Simulation summary

crystal & space group & case & functional & remark & result & measured \\
\hline
BePb3S4 & I-42m & - & PET-OMAD-S (machine-learned potential) & - & lowest optical phonon frequency at Γ (imaginary shown as negative) -50.96 1/cm & - \\
orthorhombic NaSn2Te3 & Immm & - & PET-OMat-S (machine-learned potential) & - & bulk modulus K 32 GPa & - \\
C14H8S2 & P21/c & at 4 GPa & MGGAC & - & hole effective mass (harmonic mean over directions) 1.663 m₀ & - \\
monoclinic Mg2CdGeO4 & Cm & - & r²SCAN & - & atomic volume 12.6 Å³/atom & - \\
orthorhombic RhCo2Cu2Al & Imm2 & - & PET-OMat-S (machine-learned potential) & - & ΔHf -0.02 eV/atom & - \\
tetragonal Pd3NiAu2 & P4/mmm & lattice parameters set to Pd3NiCu2 values & MS0 & - & calculated Eg 0.00 eV & - \\
PbMn2SeTe2 & P3m1 & - & MS2 & not the ground state; doubtful: it includes the strain energy of another functional's geometry & ΔHf -0.24 eV/atom & - \\
BaCu2O2 & I41/amd & - & r²SCAN & - & atomic volume 16.5 Å³/atom & volume 16.48 Å³/atom (diffraction) \\
orthorhombic Mg3LaY2Ag3 & Amm2 & - & GGA-PBEsol & - & atomic volume 23.5 Å³/atom & - \\
beta-CuCNS & R3m & under biaxial strain of -3% in the (10-10) plane, other dimensions fixed & r²SCAN & - & energy relative to the unstrained structure 19.12 meV/atom; average in-plane stress (tensile positive) -6.106 GPa & - \\
triclinic Sn6H16O4P2 & P-1 & under biaxial strain of +1.5% in the (100) plane, other dimensions fixed & HSE06+D3 & - & calculated minimum direct band gap 3.623 eV; hole effective mass (harmonic mean over directions) 1.392 m₀; energy relative to the unstrained structure 0.355 meV/atom; average in-plane stress (tensile positive) 0.417 GPa & - \\
Al2Au2Sn & P3m1 & - & MACE-MPA-0 (machine-learned potential) & - & atomic volume 21.4 Å³/atom & - \\